Simulation summary

CuAgPdSn (#4), 2 + 2 superlattice | PET-OMat-S (machine-learned potential) | shear modulus (VRH average) 28.47 GPa | Hill-averaged Young's modulus 78.37 GPa | polycrystalline Poisson's ratio ν (Hill average) 0.376 | v_L (polycrystal) 3.818 km s⁻¹ | S-wave velocity of the polycrystalline material 1.700 km s⁻¹ | Debye temperature from elastic constants 223.4 K
SiGe (I-4m2), 3 + 3 superlattice | GFN1-xTB (tight binding) | shear modulus (VRH average) 40.06 GPa | Hill-averaged Young's modulus 102.7 GPa
Ag4TiSe4 (I-42m) | PET-MAD-S 1.6 (machine-learned potential) | shear modulus (VRH average) 11.14 GPa | Hill-averaged Young's modulus 30.81 GPa | elastic constant C11 64.80 GPa | elastic constant C12 35.46 GPa | elastic constant C13 36.14 GPa | elastic constant C33 50.88 GPa
Cs2IBr (#51), 2 + 2 superlattice | PET-OMat-S (machine-learned potential) | shear modulus (VRH average) 5.85 GPa | Hill-averaged Young's modulus 14.83 GPa | polycrystalline Poisson's ratio ν (Hill average) 0.267 | v_L (polycrystal) 2.096 km s⁻¹ | S-wave velocity of the polycrystalline material 1.182 km s⁻¹ | Debye temperature from elastic constants 108.6 K
TaNbC2 (#150) | PET-MAD-S 1.6 (machine-learned potential) | shear modulus (VRH average) 144.4 GPa | Hill-averaged Young's modulus 366.7 GPa | elastic constant C11 422.8 GPa | elastic constant C12 206.2 GPa | elastic constant C13 131.3 GPa | elastic constant C33 618.5 GPa
CsSnICl2 (P4/mmm) | PET-MAD-S 1.6 (machine-learned potential) | shear modulus (VRH average) 9.71 GPa | Hill-averaged Young's modulus 25.30 GPa | elastic constant C11 47.46 GPa | elastic constant C12 15.83 GPa | elastic constant C13 4.70 GPa | elastic constant C33 48.29 GPa
BaPBr (#9) | SevenNet-l3i5 (machine-learned potential) (remark: doubtful: it relaxed to a cell whose proportions differ from the given one's by over 8%) | shear modulus (VRH average) 10.76 GPa | Hill-averaged Young's modulus 28.65 GPa | highest phonon frequency at q = 0 for the cell used in the calculation 307.2 cm-1 | polycrystalline Poisson's ratio ν (Hill average) 0.331 | v_L (polycrystal) 3.250 km s⁻¹ | S-wave velocity of the polycrystalline material 1.632 km s⁻¹
2H-WSe2 (P63/mmc) | PBE+D3(BJ) | shear modulus (VRH average) 44.97 GPa | Hill-averaged Young's modulus 107.1 GPa | elastic constant C11 201.3 GPa | elastic constant C12 37.20 GPa | elastic constant C13 13.12 GPa | elastic constant C33 67.45 GPa [experimental value: WSe2 (2H, P63/mmc): C33 = 52.1 GPa (few layers, 300 K, Raman spectroscopy with linear chain analysis); WSe2 (P63/mmc): Young's modulus = 258.6 GPa (monolayer)]
TmFe2SiGe (#107), 1 + 1 superlattice | PET-OMat-S (machine-learned potential) | shear modulus (VRH average) 65.74 GPa | Hill-averaged Young's modulus 169.2 GPa | highest phonon frequency at q = 0 for the cell used in the calculation 419.4 cm-1 | polycrystalline Poisson's ratio ν (Hill average) 0.287 | v_L (polycrystal) 5.137 km s⁻¹ | S-wave velocity of the polycrystalline material 2.807 km s⁻¹
HfSnGeSiO8 (I-4), 1 + 1 superlattice | MACE-MPA-0 (machine-learned potential) | shear modulus (VRH average) 61.42 GPa | Hill-averaged Young's modulus 166.9 GPa | elastic constant C11 357.7 GPa | elastic constant C12 210.8 GPa | elastic constant C13 121.9 GPa | elastic constant C33 233.7 GPa
RbKCl2 (#123), 1 + 1 superlattice | PBE | shear modulus (VRH average) 8.40 GPa | Hill-averaged Young's modulus 21.84 GPa | polycrystalline Poisson's ratio ν (Hill average) 0.300 | v_L (polycrystal) 3.289 km s⁻¹ | S-wave velocity of the polycrystalline material 1.757 km s⁻¹ | Debye temperature from elastic constants 188.4 K [experimental value: K0.5Rb0.5Cl (alloy, rock salt, Fm-3m): shear modulus = 8.34 GPa (300 K, Hill average from single-crystal constants, resonance), Poisson's ratio = 0.288 (300 K, Hill average from single-crystal constants, resonance), longitudinal speed of sound = 3.393 km/s (300 K, Hill average from single-crystal constants, resonance), transverse speed of sound = 1.851 km/s (300 K, Hill average from single-crystal constants, resonance), Debye temperature = 191 K (300 K, from elastic constants, Hill average from single-crystal constants, resonance)]
Ni2Pd2SiGe3 (#6), 1 + 1 superlattice | PET-OMat-S (machine-learned potential) | shear modulus (VRH average) 45.42 GPa | Hill-averaged Young's modulus 122.1 GPa | highest phonon frequency at q = 0 for the cell used in the calculation 346.7 cm-1 | polycrystalline Poisson's ratio ν (Hill average) 0.344 | v_L (polycrystal) 4.859 km s⁻¹ | S-wave velocity of the polycrystalline material 2.371 km s⁻¹